Calculated properties

Zr2Co21B6 in Fm-3m by r²SCAN -> cell volume per atom 10.1 Å³ per atom; vs lab value: volume = 10.26 Å³/atom (diffraction)
CoCu2Sr2O2S2 in I4/mmm by HSEsol -> cell volume per atom 15.1 Å³ per atom; vs lab value: volume = 15.68 Å³/atom (diffraction)
BiSc2As in P63/mmc by r²SCAN -> cell volume per atom 23.8 Å³ per atom
Ca2Pt3O8 in R-3m by r²SCAN -> cell volume per atom 13.2 Å³ per atom; vs lab value: volume = 13.13 Å³/atom (diffraction)
zinc-blende aluminum arsenide in F-43m by r²SCAN -> cell volume per atom 22.9 Å³ per atom; vs lab value: volume = 22.67 Å³/atom (diffraction)
InAsO4·H2O in P-1 by r²SCAN -> cell volume per atom 11.0 Å³ per atom
Al3InAs4 in P-43m by r²SCAN -> cell volume per atom 24.1 Å³ per atom
ZnBa2 in I4/mmm by optB86b-vdW -> cell volume per atom 41.0 Å³ per atom
AlPt2Pa in P63/mmc by r²SCAN -> cell volume per atom 18.9 Å³ per atom
Mg3SeS2 in P-3m1 by r²SCAN -> cell volume per atom 18.6 Å³ per atom
Ag2S3 in Fdd2 by HSE -> cell volume per atom 25.6 Å³ per atom
ThSb in Pm-3m by r²SCAN -> cell volume per atom 29.1 Å³ per atom; vs lab value: ThSb (Fm-3m): volume = 31.52 Å³/atom (diffraction)
Al2CuAsSe2 in I-4m2 by r²SCAN -> cell volume per atom 22.0 Å³ per atom
CaNaCl3 in R-3 by r²SCAN+rVV10 -> cell volume per atom 25.9 Å³ per atom
BiNi2Y5 in I4/mcm by r²SCAN -> cell volume per atom 25.0 Å³ per atom
Li8PtO6 in R-3 by r²SCAN -> cell volume per atom 8.4 Å³ per atom
FeNi3S4 in C2/m by r²SCAN -> cell volume per atom 14.4 Å³ per atom
Ga2Co3Ge2 in Immm by r²SCAN -> cell volume per atom 13.0 Å³ per atom
Nowotny–Juza MgLiAs by r²SCAN -> cell volume per atom 19.6 Å³ per atom
Sr3Li4P4 in Immm by r²SCAN+rVV10 -> cell volume per atom 19.7 Å³ per atom
thallium hexafluoroaluminate in R-3 by r²SCAN -> cell volume per atom 17.2 Å³ per atom
ZnBa2Se3 in Pnma by r²SCAN -> cell volume per atom 30.1 Å³ per atom
Ti3Fe2Bi6O18 in Cm by r²SCAN+U -> cell volume per atom 13.2 Å³ per atom
Sc4Ca2SrO9 in R32 by r²SCAN -> cell volume per atom 13.1 Å³ per atom